BEEF-vdW run on Ni₅Au (space group P4/mmm) finished: net magnetic moment = 0.5 μB/atom
MACE-MPA-0 (machine-learned potential) run on NaCdGaTe₃ (space group Cm) (remark: doubtful: the cell is unstable against strain in DFT) finished: shear modulus (Hill average) = 7.95 GPa, Young's modulus (Hill average) = 21.62 GPa, Poisson's ratio (Hill average) = 0.361, longitudinal speed of sound in a polycrystal = 2.848 km/s, transverse speed of sound in a polycrystal = 1.329 km/s, elastic Debye temperature = 134.7 K
DFT-r2SCAN run on Cu₂Si (space group Immm) finished: electron-phonon coupling constant λ = 0.456, electrons' mean free path at 300 K = 11.04 nm
rigid-ion Morse (force field) run on Sr₄TiSnO₈ (space group C2/m) (remark: doubtful) finished: elastic Debye temperature = 449.8 K
DFT-PBEsol run on calcite-type ZnCO₃ finished: lowest optical phonon at the zone centre (negative if imaginary) = 146.0 cm⁻¹, mean lattice thermal conductivity at 300 K = 4.981 W/(m K), lattice thermal conductivity across the c axis at 300 K = 4.880 W/(m K), lattice thermal conductivity along the c axis at 300 K = 5.184 W/(m K), mean lattice thermal conductivity at 300 K with a single isotope of each element = 5.054 W/(m K); vs expt.: thermal conductivity = 3.31 W/(m K) (polycrystal, 99% dense, 308 K, measured on a machined disk), thermal conductivity = 2.56 W/(m K) (smithsonite, 298 K)
DFT-r2SCAN run on MgV₂S₄ (space group C2/m), on the lattice of MgV2Se4 (remark: without LO-TO splitting) finished: highest zone-center phonon frequency = 389 cm-1
DFT-HSE06 run on HfNbSnC (space group P3̄m1) finished: calculated band gap = 0.0 eV
DFT-r2SCAN run on Hf₂N₂Se (space group P6₃/mmc) finished: calculated band gap = 1.0 eV
PET-MAD-S 1.6 (machine-learned potential) run on Bi₂Rh (space group C2/m) finished: volume = 25 Å³/atom; vs expt.: Bi2Rh (P21/c): volume = 24.14 Å³/atom (diffraction)
DFT-HSE06 run on Li₂CdSnBr₆ (space group R3), -1.5% biaxial strain in the (10-10) plane finished: calculated band gap = 3.3 eV
DFT-PBEsol run on Gd2Cu2GeSn (space group P-6m2) finished: net magnetic moment = 2.4 μB/atom
HSE12s run on Sr₃Fe₂PbO₉ (space group P3̄m1) finished: calculated band gap = 0.0 eV
DFT-r2SCAN run on InAl3P2SbAs (space group Amm2), at 4.5 GPa (remark: without LO-TO splitting) finished: highest zone-center phonon frequency = 424 cm-1
PET-MAD-S 1.6 (machine-learned potential) run on Mo₂Ru (space group P3̄m1) finished: formation energy = 0.1 eV/atom
DFT-PBEsol run on HfSnS4 (space group I-4) finished: lowest optical phonon at the zone centre (negative if imaginary) = 62.45 cm⁻¹, mean electronic relative permittivity = 5.834, long-wavelength refractive index (mean over directions) = 2.415
GFN1-xTB (tight binding) run on GeSi2 (space group P-3m1), +3% biaxial strain in the (0001) plane, other dimensions held finished: energy relative to the unstrained cell = 21.68 meV/atom, mean in-plane stress, positive in tension = 4.570 GPa